Computed values

* Al2GaAsP2 in I-4m2: HSE calculated band gap 2.2 eV
* Mg3ZnSi2O8 in Cm, uniaxial ε_[001] = +3%, ε_⊥ = 0: rigid-ion Morse (force field) (remark: without LO-TO splitting) top optical phonon 865 cm⁻¹
* FrCs3CuBr3 in Amm2: GGA-PBEsol mean electronic relative permittivity 3.126, long-wavelength refractive index (mean over directions) 1.768
* alpha-GeTe in R3m, +1% biaxial strain in the (0001) plane: mBEEF (remark: doubtful: the cell may not be fully relaxed) volume 27 Å³ per atom [expt.: unstrained GeTe (Fm-3m): volume = 27.16 Å³/atom (diffraction)]
* ordered In0.6Ga0.4Sb in Cm: PET-MAD-S 1.6+D3(BJ) (machine-learned potential) shear modulus (Hill average) 23.87 GPa, Young's modulus (Hill average) 61.00 GPa, Poisson's ratio (Hill average) 0.278, Vickers hardness (empirical estimate) 3.605 GPa, longitudinal speed of sound in a polycrystal 3.692 km/s, transverse speed of sound in a polycrystal 2.049 km/s
* ScCo2Sn in Fm-3m, +3% biaxial strain in the (001) plane: PET-OMat-S (machine-learned potential) (remark: without LO-TO splitting) top optical phonon 268 cm⁻¹
* HgZnSeTe in R3m: r2SCAN+rVV10 volume 28 Å³ per atom
* AlLaNi2As2 in P-3m1: LDA (VWN) density of states within about 0.2 eV of the Fermi level 0.151 states/eV per atom
* Li2Ga in Cmcm, -1% uniaxial strain along [010]: GGA-PBEsol (remark: without LO-TO splitting) top optical phonon 424 cm⁻¹
* La6CuAuGa4 in I4/mmm: HSE longitudinal speed of sound in a polycrystal 3.573 km/s, transverse speed of sound in a polycrystal 1.933 km/s, elastic Debye temperature 214.8 K
* Na3H2At in I4/mmm, (001) biaxial strain, ε = +2%: rev-vdW-DF2 energy relative to the unstrained cell 2.784 meV/atom, mean in-plane stress, positive in tension 0.971 GPa
* TaTiMo2 in Cmmm, using the TaWMo2 cell parameters: optPBE-vdW density of states within about 0.2 eV of the Fermi level 1.177 states/eV per atom, mean Fermi velocity 3.882 10⁵ m/s
* NaInS2 in P-3m1: HSE06+BSE binding energy of the lowest direct exciton 0.307 eV, refractive index at 589 nm with excitons 2.647
* Al5Ni in P4/mmm: r²SCAN calculated band gap 0.0 eV
* Hf2B in R-3m: r²SCAN lowest optical phonon at the zone centre (negative if imaginary) 47.08 cm⁻¹
* Rb2Pt3Se4 in Fmmm: HSE volume 29 Å³ per atom
* Na3LiSr2O4 in Cm, (100) biaxial strain, ε = -2%: RS-DDH calculated band gap 5.7 eV
* Na2CuPS4 in I-4: HSE calculated band gap 3.4 eV
* Sr2In2O5 in I-42m, on the lattice of Ba2In2O5: r2SCAN+D4 (remark: without LO-TO splitting) top optical phonon 681 cm⁻¹
* RbLiGeF6 in P312: GGA-PBEsol static permittivity 5
* CuSe in Pmmn, using the CuTe cell parameters: rVV10 lowest optical phonon at the zone centre (negative if imaginary) 86.13 cm⁻¹
* KAg3ZrSe4 in P-43m, +1.6% uniaxial strain along [110]: r²SCAN volume 30 Å³ per atom
* FePtO3 in R-3: r²SCAN (remark: not the ground state) net moment 0.0 μB per atom
* TaRhP in P-62m: revTPSS density of states within about 0.2 eV of the Fermi level 0.542 states/eV per atom
* MoPd4 in R-3m, (0001) biaxial strain, ε = +0.75%: SevenNet-0 (machine-learned potential) volume 16 Å³ per atom
* HfOHI in R-3m: rVV10 hole mass (harmonic mean over directions) 0.513 m_e, shear modulus (Hill average) 25.10 GPa, Young's modulus (Hill average) 65.33 GPa, elastic constant C11 155.1 GPa, elastic constant C12 61.22 GPa
* RhPt in P4/nmm: SCAN density of states within about 0.2 eV of the Fermi level 1.473 states/eV per atom, mean Fermi velocity 3.839 10⁵ m/s
* Ge3C5 in P1: GGA-PBEsol bulk modulus 135 GPa
* ScCuOTe in P4/nmm: GGA-PBEsol elastic constant C13 53.78 GPa, elastic constant C33 137.6 GPa, elastic constant C44 25.72 GPa, Poisson's ratio (Hill average) 0.311, longitudinal speed of sound in a polycrystal 4.738 km/s, transverse speed of sound in a polycrystal 2.480 km/s
* V3Ta2NbC6 in P4mm: HSE energy of formation -0.6 eV per atom
* SrAgIn in Imm2, (001) biaxial strain, ε = -2.25%: PET-OMAD-S (machine-learned potential) (remark: without LO-TO splitting) top optical phonon 143 cm⁻¹
* AcF2I in P-3m1, -0.8% uniaxial strain along [1-100]: r2SCAN+D3(BJ) lattice constant a 4.330 Å, lattice constant c 11.80 Å, density 6.754 g/cm³, mean distance to the nearest neighbour 2.736 Å, shortest distance from I to its first shell of neighbours 3.417 Å, longest distance from I to its first shell of neighbours 3.582 Å